Computed values

As measured, LiMgVO4 (Cmcm) has a volume of 10.80 Å³/atom (293 K, diffraction). LiMgVO4 (space group Cmcm) was studied in r2SCAN+rVV10, where its cell volume per atom equals 11 Å³/atom.

Within HSE06, Pr3Re2O9 (space group #2) is found to have a cell volume per atom of 14 Å³/atom.

Within r2SCAN, Zn24V15SbO64 (space group #8) is found to have a cell volume per atom of 11 Å³/atom.

AgCuAl2O4 (space group #187) was studied in r2SCAN, where its cell volume per atom equals 10 Å³/atom.

Ag2GaBO4 (space group I-4) was studied in r2SCAN, where its cell volume per atom equals 11 Å³/atom.

Sr15Cu8MgIr8O48 (space group #1) was studied in r2SCAN+U, where its cell volume per atom equals 12 Å³/atom.

Within HSE06, ordered ZnSn0.5Ge0.5P2 (space group #82) is found to have a cell volume per atom of 21 Å³/atom.

Within r2SCAN, Sc6Co16Si7 (space group Fm-3m) is found to have a cell volume per atom of 13 Å³/atom.